- CeCu₂Ge₂(100) in I4/mmm, 4.2 Å film: r2SCAN meta-GGA vacuum work function 4.0 eV
- tantalum mononitride in #189, (10-10) face, 12.0 Å film: DFT (PBE) vacuum work function 4.4 eV [observed: TaN (phase not stated): work function = 4.3 eV (film, approximate, gate metal)]
- fcc copper, (111) face, 12.3 Å film: DFT (PBE) vacuum work function 4.8 eV [observed: work function = 4.76 eV ((111) face, photoelectric)]
- PtNi<sub>4</sub>Al<sub>5</sub> in #123, (110) face, 6.1 Å film: DFT (PBEsol) vacuum work function 4.8 eV
- Mn<sub>3</sub>Ge in #221, (111) face, 8.3 Å film: DFT (PBEsol) vacuum work function 4.7 eV
- L12 TiZn<sub>3</sub> in #221, (111) face, 4.5 Å film: DFT (PBE) vacuum work function 4.4 eV
- Zr<sub>3</sub>CN<sub>2</sub> in #164, (10-10) face, 11.3 Å film: DFT (PBEsol) vacuum work function 3.6 eV
- CuSnO<sub>2</sub> in #107, (100) face, 7.7 Å film: DFT (PBE) vacuum work function 4.8 eV
- Nb2W2MoS10, As substituting for S (site 4 of 5) in a sheet, 1 in 20: r2SCAN meta-GGA vacuum work function 6.0 eV
- ordered Sn<sub>1.5</sub>Ge<sub>1.5</sub>H, 2D sheet, with Cl for the outermost H: DFT (PBE) vacuum work function 5.8 eV
- Cu3Sn in Pmmn, (100) surface, 4.3 Å film: r2SCAN meta-GGA vacuum work function 4.6 eV
- TaSnSe<sub>4</sub> in #10, 2D sheet, 2 layers: vdW-DF-C09 vacuum work function 5.6 eV
- C49 hafnium disilicide, (110) face, 3.6 Å film: r2SCAN meta-GGA vacuum work function 3.2 eV [observed: HfSi2 (Cmcm): work function = 4.51 eV (298 K)]
- IrPtAl<sub>3</sub> in #156, (11-20) face, 4.2 Å film: WC vacuum work function 4.8 eV
- gallium antimonide in #119, (100) face, 10.9 Å film: DFT-LDA vacuum work function 4.6 eV [observed: GaSb (F-43m): work function = 4 eV (single crystal, (100) face, p-type)]
- TaSi<sub>3</sub>C<sub>4</sub> in #156, (11-20) face, 7.8 Å film: DFT (PBE) vacuum work function 4.2 eV
- carbon in #166, 2D sheet, 5 layers: DFT-LDA vacuum work function 4.6 eV [observed: C (graphene monolayer, P63/mmc): work function = 4.4 eV (monolayer, UPS)]
- NbBi in I41md, (110) surface, 5.5 Å film: DFT (PBE) vacuum work function 4.3 eV
- TiVO4 in P-421m, (100) surface, 6.8 Å film: DFT (PBEsol) vacuum work function 5.4 eV
- L12-ordered Fe<sub>3</sub>Pt, (111) face, 6.5 Å film: DFT (PBEsol) vacuum work function 4.9 eV
- Ti2CN in P4/mmm, (110) surface, 10.6 Å film: DFT-LDA vacuum work function 3.8 eV
- HfWN<sub>2</sub> in #187, (11-20) face, 4.4 Å film: DFT (PBE) vacuum work function 4.0 eV
- AuCd-type MoIr, (100) face, 11.1 Å film: DFT (PBE) vacuum work function 4.8 eV
- dicobalt boride in #140, (101) face, 6.4 Å film: DFT (PBE) vacuum work function 4.4 eV